r2SCAN run on Hf2GaSb3 (space group No. 115) finished: cell volume per atom = 22.1 Å^3/atom
HSE06 run on CsCu2VS4 (space group Pma2) finished: calculated lowest direct bandgap = 2.34 eV
r2SCAN run on EuCuO2 (space group R-3m) finished: cell volume per atom = 16.4 Å^3/atom; vs experiment: volume 16.23 Å³/atom (diffraction)
r2SCAN run on Sc2Ni3Be14 (space group No. 166) finished: calculated band gap E_g = 0.00 eV
r2SCAN run on Mg(BrO3)2 (space group No. 14) finished: cell volume per atom = 14.7 Å^3/atom
r2SCAN+rVV10 run on ZnMn3Te4 (space group No. 121) finished: density ρ = 5.09 g/cm3, formation energy with respect to competing phases = 20 meV per atom, cohesive energy = 3.29 eV/atom
HSE06 run on Ac3SnS3 (space group No. 5) finished: calculated lowest direct bandgap = 0.71 eV
r2SCAN run on AgZn2AlTe4 (space group I-42m) finished: modulus of elasticity in shear = 21 GPa, elastic modulus = 56 GPa
r2SCAN+rVV10 run on RbMn4AsTe3 (space group No. 63) finished: density ρ = 4.50 g/cm3, formation energy with respect to competing phases = 34 meV per atom, cohesive energy = 3.47 eV/atom
r2SCAN+U+rVV10 run on PdCrCl6 (space group No. 13) finished: density ρ = 3.40 g/cm3, formation energy with respect to competing phases = 14 meV per atom
PBE run on CrRhPt2 (space group P4/mmm) finished: ΔH_f = -0.22 eV/atom
DD-r2SCANH with spin-orbit coupling run on SrO (space group No. 194) finished: E_g^dir − E_g (DD-r2SCANH) = 0.16 eV
r2SCAN run on LiEu2ZnIn2 (space group No. 187) finished: highest magnetic moment on any atom = 6.90 Bohr magnetons, net magnetization = 0.00 T, spin polarization ratio at the Fermi energy (absolute value) = 0.0 %, min(E_non-FM) − E_FM = -10 meV per magnetic atom
r2SCAN run on Rb2ZnO2 (space group No. 72) finished: calculated band gap E_g = 2.61 eV
r2SCAN run on SrFe2S4 (space group No. 87) finished: ΔH_f = -1.07 eV/atom
r2SCAN+rVV10 run on ilmenite NaBiO3 finished: ΔH_f = -1.32 eV/atom